compound, space group, case, method, remark, result, measured
monoclinic LiBa2B5O10, "P2_1/m, #11", T = 300 K, r2SCAN, -, median velocity of phonons carrying heat along the best-conducting direction 1.9 km s⁻¹; median heat-carrier lifetime in the most thermally conductive direction 4.4 ps, -
trigonal CoRhAsO6, "P-31c, #163", T = 600 K, r²SCAN+U, -, lattice contribution to the thermal conductivity along a within one grain of size 100 nm 6.0 W/(m K); lattice thermal conductivity κL of an individual 100 nm crystallite along the b axis 6.0 W/(m K); lattice contribution to the thermal conductivity along c within one grain of size 100 nm 2.9 W/(m K), -
LiNbO3-type ZnSnO3, R3c, at 600 K, r2SCAN, -, a-axis lattice thermal conductivity 3.7 W/(m K); κL along b 3.7 W/(m K); lattice thermal conductivity κl in the c direction 4.1 W/(m K), -
Ga3AlN4, P-43m, -, r2SCAN, -, "computed smallest direct band-gap energy Eg,dir 2.82 eV", "Ga3AlN4 (alloy, P63mc): band gap 3.95 eV (film, 106 nm, 300 K, spectroscopic ellipsometry)"
orthorhombic Zn7P10, "Fdd2, #43", valence-band holes, HSE06 + SOC, -, peak thermoelectric power factor per relaxation time at 300 K 8.3 ×10¹⁰ W/(m K² s); peak thermoelectric power factor per relaxation time at 600 K 18 ×10¹⁰ W/(m K² s); peak thermoelectric power factor per relaxation time at 900 K 25 ×10¹⁰ W/(m K² s), -
orthorhombic BiSeI, "Pnma, #62", free carriers (electrons), r²SCAN + SOC, "The undoped crystal's own electrons and holes change the coefficient by 10 μV/K or more up to 10¹⁸ per cm³ at 900 K, and the second set's often at heavier doping and lower temperature too. Those values hang on the gap, and on giving electrons and holes the same relaxation time. r2SCAN usually makes a gap too narrow. HSE06 gives these bands a gap of 1.39 eV", peak thermoelectric power factor per relaxation time at 300 K 12 ×10¹⁰ W/(m K² s); peak thermoelectric power factor per relaxation time at 600 K 19 ×10¹⁰ W/(m K² s); peak thermoelectric power factor per relaxation time at 900 K 24 ×10¹⁰ W/(m K² s), -
monoclinic Ca5SnS6, "C2/m, #12", free carriers (electrons), HSE06 + SOC, -, thermopower at 600 K for a doping level of 1e+18 cm⁻³ -593 μV/K; thermopower at 600 K for a doping level of 1e+19 cm⁻³ -395 μV/K; thermopower at 600 K for a doping level of 1e+20 cm⁻³ -205 μV/K; thermopower at 600 K for a doping level of 1e+21 cm⁻³ -57 μV/K, -
YRuGa3, Pm-3m, -, r2SCAN, -, volume per atom 17.4 Å^3/atom, -
hexagonal RbGa3(SeO3)2F6, "P6_3mc, #186", T = 300 K, r2SCAN, -, a-axis lattice thermal conductivity 1.6 W/(m K); κL along b 1.6 W/(m K); lattice thermal conductivity κl in the c direction 0.80 W/(m K), -
HfPdPtAu, I-4m2, -, r2SCAN, -, ρ (I ∥ a) at 300 K 10 μΩ cm; c-axis resistivity at 300 K 6.3 μΩ cm, -
orthorhombic YWN3, "Ama2, #40", T = 600 K, r2SCAN, -, Λ_median of heat-carrying phonons 16 nm; median heat-carrier speed 3.0 km s⁻¹; median relaxation time τ of the heat carriers 4.7 ps, -
Mg2SeS, I-42d, -, r2SCAN, -, specific heat cv at 298 K 0.560 J g⁻¹ K⁻¹, -
AgInGeTe4, I-4, -, r²SCAN+rVV10, -, rms vibrational amplitude of silver along a single axis at T = 0 K 0.051 Å; rms vibrational amplitude of indium along a single axis at T = 0 K 0.044 Å; rms vibrational amplitude of germanium along a single axis at T = 0 K 0.044 Å; rms vibrational amplitude of tellurium along a single axis at T = 0 K 0.042 Å, -
perovskite NdRhO3, -, -, r2SCAN, -, maximum phonon frequency 628 cm-1; highest LO phonon frequency at Γ 628 cm-1; centroid of the phonon DOS 332 cm-1; Debye characteristic temperature from the first moment of the phonon spectrum 638 K; maximum phonon gap 0 cm-1; ZPVE 61.8 meV per atom, -
trigonal AlSiTe3, "P-31m, #162", valence-band holes, HSE06 + SOC, -, thermopower at 300 K for a doping level of 1e+18 cm⁻³ 419 μV/K; thermopower at 300 K for a doping level of 1e+19 cm⁻³ 233 μV/K; thermopower at 300 K for a doping level of 1e+20 cm⁻³ 119 μV/K; thermopower at 300 K for a doping level of 1e+21 cm⁻³ 76 μV/K, -
tetragonal KNaGdNbO5, "P4/nmm, #129", -, r2SCAN, -, maximum phonon frequency 843 cm-1; highest LO phonon frequency at Γ 839 cm-1; centroid of the phonon DOS 310 cm-1; Debye characteristic temperature from the first moment of the phonon spectrum 594 K; maximum phonon gap 37 cm-1; ZPVE 57.6 meV per atom, -
rhombohedral KPO2NH, "R-3, #148", T = 300 K, r2SCAN, -, 50% thermal conductivity accumulation frequency 49 cm-1; 90% thermal conductivity accumulation frequency 114 cm-1, -
monoclinic YP5O14, "C2/c, #15", -, r2SCAN, -, vibrational free energy at 50 K 101 meV per atom; vibrational free energy at 100 K 100 meV per atom; vibrational free energy at 200 K 93 meV per atom; vibrational free energy at 298 K 80 meV per atom; vibrational free energy at 600 K 10 meV per atom; vibrational free energy at 1000 K -132 meV per atom, -
hexagonal BaAl2O4, "P6_322, #182", valence-band holes, r²SCAN + SOC, -, thermopower at 900 K for a doping level of 1e+18 cm⁻³ 835 μV/K; thermopower at 900 K for a doping level of 1e+19 cm⁻³ 637 μV/K; thermopower at 900 K for a doping level of 1e+20 cm⁻³ 438 μV/K; thermopower at 900 K for a doping level of 1e+21 cm⁻³ 237 μV/K, -
orthorhombic Nb2B3, "Cmcm, #63", -, r2SCAN, -, maximum phonon frequency 785 cm-1; centroid of the phonon DOS 447 cm-1; Debye characteristic temperature from the first moment of the phonon spectrum 857 K; maximum phonon gap 161 cm-1; ZPVE 83.1 meV per atom; specific heat cv at 298 K 0.388 J g⁻¹ K⁻¹, -
tetragonal Sm2O2Te, "I4/mmm, #139", -, r2SCAN, -, rms vibrational amplitude of samarium along a single axis at T = 298 K 0.074 Å; rms vibrational amplitude of oxygen along a single axis at T = 298 K 0.080 Å; rms vibrational amplitude of tellurium along a single axis at T = 298 K 0.107 Å, -
Sc2Zr3Fe2, C2/m, -, r2SCAN, -, vibrational free energy at 50 K 28 meV per atom; vibrational free energy at 100 K 25 meV per atom; vibrational free energy at 200 K 6 meV per atom; vibrational free energy at 298 K -25 meV per atom; vibrational free energy at 600 K -162 meV per atom; vibrational free energy at 1000 K -402 meV per atom, -
trigonal YScTeO6, "P-31c, #163", valence-band holes, HSE06 + SOC, "The holes are so heavy that they may hop rather than move in bands, which the calculation assumes", peak thermoelectric power factor per relaxation time at 300 K 21 ×10¹⁰ W/(m K² s); peak thermoelectric power factor per relaxation time at 600 K 27 ×10¹⁰ W/(m K² s); peak thermoelectric power factor per relaxation time at 900 K 27 ×10¹⁰ W/(m K² s), -
MgB4, Pnma, -, r2SCAN, -, average on-site harmonic force constant for magnesium 96 N/m; average on-site harmonic force constant for boron 331 N/m, -